First-principles data

| Formula | Space group | Case | lab value | Theory | Volume [Å³/atom] |
|---|---|---|---|---|---|
| 14H-carborundum | P3m1, #156 | pressure: 2.5 GPa | SiC (P3m1) at ambient pressure: volume = 10.35 Å³/atom (diffraction) | Vashishta (force field) | 10.2 |
| H2TaNbO6 | R3, #146 | - | - | PBE | 9.2 |
| Heusler MnNi2Ge | Fm-3m | -3% uniaxial strain along [001] | - | PBEsol | 11.7 |
| InGaSe2 | P63mc | - | - | RPBE+D3 | 27.8 |